Computed values

- orthorhombic SrCuH3 [#36]: DFT (r2SCAN) volume per atom 12.3 Å^3/atom
- orthorhombic LaCo5 [#74]: DFT (r2SCAN) volume per atom 14.7 Å^3/atom; vs measured: LaCo5 (P6/mmm): volume 14.96 Å³/atom (diffraction)